Simulation summary

[LDA] rutile RuO2, under uniaxial strain of -1% in the [001] direction: volume = 10.0 Å³/atom; vs observed: unstrained RuO2 (P42/mnm): volume = 10.46 Å³/atom (diffraction)
[PBEsol] ordered K0.75Li0.25I in Pm-3m: bulk modulus = 14 GPa
[MACE-MPA-0 (machine-learned potential)] WTaCuAl5 in P4/mmm (remark: without LO-TO splitting): top optical phonon = 328 cm-1
[r2SCAN] cubic ZnS: volume = 19.6 Å³/atom; vs observed: volume = 20.51 Å³/atom (diffraction)
[PBEsol] AlB2-type YB2, (10-10)-plane biaxial strain: -1.5%: lattice constant c = 3.764 Å, density = 5.301 g/cm³, mean distance to the nearest neighbour = 2.129 Å, shortest distance from B to its first shell of neighbours = 1.866 Å, longest distance from B to its first shell of neighbours = 1.914 Å, strain normal to the (10-10) plane = 0.570 %; vs observed: unstrained YB2 (AlB2 type, P6/mmm): density = 5.07 g/cm³ (X-ray density); unstrained YB2 (P6/mmm): a = 3.304, c = 3.846 Å (diffraction)
[PBEsol] CaZn2Sb2 in P-3m1: density of states within about 0.2 eV of the Fermi level = 0.049 states/eV per atom, elastic constant C11 = 92.83 GPa, elastic constant C12 = 36.88 GPa, elastic constant C13 = 29.04 GPa, elastic constant C33 = 77.38 GPa, elastic constant C44 = -1.79 GPa
[PBE] zinc-blende CdTe: volume = 36.3 Å³/atom; vs observed: volume = 34.01 Å³/atom (diffraction)
[r2SCAN+D3(BJ)] brucite MgH2O2 in P-3m1, under +1.2% shear between [11-20] and [1-100]: energy relative to the unstrained cell = 0.229 meV/atom, shear stress = 0.795 GPa
[PET-OMAD-S (machine-learned potential)] ordered Rb0.25Li0.75I in Pm-3m (remark: doubtful: the cell and its end members may not have kept one structure): energy of mixing from RbI and LiI in the Fm-3m structure = 153.1 meV/atom
[PBEsol] inverse perovskite Sc3AlC: density of states within about 0.2 eV of the Fermi level = 0.234 states/eV per atom, shear modulus (Hill average) = 87.76 GPa, Young's modulus (Hill average) = 206.5 GPa, elastic constant C11 = 234.2 GPa, elastic constant C12 = 42.48 GPa, elastic constant C44 = 82.74 GPa
[PET-OMAD-S (machine-learned potential)] Li7Mg in P-6m2: shear modulus (Hill average) = 3.61 GPa, Young's modulus (Hill average) = 10.01 GPa, highest zone-centre vibration of the computed cell = 327.8 cm⁻¹, energy of mixing from Mg and Li in the P63/mmc structure = -10.60 meV/atom, Poisson's ratio (Hill average) = 0.388, longitudinal speed of sound in a polycrystal = 5.126 km/s
[r2SCAN] Ru2Al3 in I4/mmm: resistivity from phonons at 300 K (in the basal plane) = 6.430 μΩ cm, resistivity from phonons at 300 K (along c) = 21.37 μΩ cm, electron-phonon coupling constant λ = 0.163, electrons' mean free path at 300 K = 22.02 nm
[PBEsol] TiTaC2 in P4/mmm: energy of formation = -0.87 eV/atom
[PBEsol] CuRu3 in P4/mmm: density = 11.74 g/cm³, mean distance to the nearest neighbour = 2.619 Å, lattice constant a = 2.662 Å, lattice constant c = 7.322 Å, mean distance from the Ru site to its 12 nearest neighbours = 2.640 Å
[PBEsol] ZnSiN2 in R-3m, (11-20)-plane biaxial strain: +1%: longitudinal speed of sound in a polycrystal = 8.145 km/s, transverse speed of sound in a polycrystal = 4.417 km/s, elastic Debye temperature = 714.3 K
[r2SCAN] Rh3Sn2S2 in R-3m, on the lattice of Ni3Sn2S2: density of states within about 0.2 eV of the Fermi level = 0.525 states/eV per atom